Simulation summary

| compound | space group | case | method | remark | calculated smallest direct gap [eV] | observed |
|---|---|---|---|---|---|---|
| rhombohedral InGaSe$_{2}$ | R3m | - | r²SCAN | - | 0.752 | - |
| TiSnS4 | Imma | (110) surface, 10.2 Å film | GGA-PBE | - | 0.857 | - |
| orthorhombic WMoSe$_{4}$ | Pmma | two-dimensional (2D) nanosheet, 2 monolayers | optB88-vdW | - | 1.434 | bulk WMoSe4 (alloy, P63/mmc): smallest direct gap = 1.56 eV (optical absorption at room temperature) |
| 2-manganese tetraphosphide | - | - | GGA-PBE | - | 0.546 | MnP4 (monoclinic 8-layer (8L), C2/c): band gap = 0.28 eV (single crystal, thermal gap, twice the resistivity activation energy, resistivity vs temperature) |
| Al2PCl | Pmn21 | sheet, 1 layer | RPBE+D3 | - | 1.862 | - |
| α-anhydrous cadmium sulfate | - | (100) facet, 9.9 Å slab | PBE+D3(BJ) | - | 3.002 | - |
| rock-salt lead monotelluride | - | (001) facet, 16.4 Å slab | HSE06 | - | 1.288 | bulk PbTe (rocksalt, Fm-3m): smallest direct gap = 0.32 eV (300 K, direct) |
| tistarite (dititanium trioxide) | - | (0001) facet, 7.0 Å slab | r²SCAN | doubtful: the gap is so narrow that the bands may be crossed or inverted | 0.020 | - |
| Ge2N2O | Cmc21 | (010) surface, 5.8 Å film | HSE06@PBE | - | 2.686 | - |
| tetragonal Li$_{3}$Cl$_{2}$I | I4/mmm | (110) facet, 11.0 Å slab | PBE0@PBE | - | 6.602 | - |
| tetragonal Ge$_{5}$Sn | I$\bar{4}$m2 | (100) facet, 6.2 Å thick hydrogen-passivated film | GGA-PBEsol | - | 1.000 | - |
| trigonal Mg$_{3}$ZnO$_{4}$ | P3m1 | - | GGA-PBE | - | 2.080 | - |
| rhombohedral GaAlAs$_{2}$ | R3m | (11$\bar{2}$0) facet, 8.0 Å slab | GGA-PBEsol | - | 1.416 | - |
| rhombohedral ZnInAlO$_{4}$ | R3m | (11$\bar{2}$0) facet, 6.6 Å slab | HSE03 | - | 3.039 | - |
| trigonal Ga$_{2}$AlP$_{3}$ | P3m1 | (11$\bar{2}$0) facet, 7.7 Å slab | HSE06@PBE | - | 2.283 | - |
| GeI2 | R-3m | - | PBE0@PBE | - | 3.287 | GeI2 (P-3m1): band gap = 2.59 eV (optical measurement) |
| Janus SnSSe | - | - | LDA | - | 0.800 | - |
| indium monoarsenide | - | (110)-oriented film, thickness of about 9 Å, with substitution of the outermost As by Sb | RPBE+D3(BJ) | - | 0.730 | - |
| trigonal antimony(III) iodide | - | - | HSE06 | doubtful: the step to a band edge, which was taken from another method's bands, may not hold here | 2.625 | band gap = 2.3 eV |
| orthorhombic In$_{3}$P$_{2}$As | Imm2 | - | PBE+D3(BJ) | doubtful: the gap is so narrow that the bands may be crossed or inverted | 0.107 | - |
| beta-Ga2O3 | C2/m | (100) surface, 17.9 Å film | RPBE | - | 2.247 | bulk Ga2O3 (β, monoclinic, C2/m): smallest direct gap = 4.76 eV |
| trigonal SrMg$_{2}$N$_{2}$ | P$\bar{3}$m1 | (11$\bar{2}$0) facet, 3.6 Å slab | LDA | - | 0.507 | - |
| aluminium nitride | - | (10$\bar{1}$0) facet, 10.8 Å slab | HSEsol | - | 3.882 | bulk AlN (wurtzite, P63mc): band gap = 6.1 eV (0 K) |
| orthorhombic Ga$_{2}$AlNAs$_{2}$ | Imm2 | (010) facet, 3.8 Å slab | optB88-vdW | - | 0.852 | - |
| caesium hexafluorobismuthate | - | (11$\bar{2}$0)-oriented film, slab thickness of about 8 Å | HSE06@PBE | - | 5.584 | - |
| trigonal CdHgTe$_{2}$ | P3m1 | (11$\bar{2}$0) facet, 9.2 Å slab | GGA-PBEsol | - | 1.210 | - |
| trigonal InGaAsSb | P3m1 | (11$\bar{2}$0) facet, 8.7 Å slab | GGA-PBE | - | 0.975 | - |
| monoclinic SnZrF$_{6}$ | P2/c | two-dimensional (2D) nanosheet, 1-layer | LDA | - | 4.934 | - |
| rhombohedral sodium bismuth disulfide | R$\bar{3}$m | - | GGA-PBE | - | 1.642 | NaBiS2 (alloy, Fm-3m): band gap = 1.4 eV (nanostructure, optical absorption) |
| SiGe$_{3}$H | - | two-dimensional (2D) nanosheet, F-terminated in place of the outermost H | HSE06 | - | 0.930 | - |
| barite-type KO$_{4}$Cl | - | - | PBE+D3 | - | 5.562 | band gap = 6.0 eV (approximate value) |
| beta-anhydrous magnesium chloride | - | - | LDA | - | 5.096 | MgCl2 (R-3m): band gap = 9.2 eV |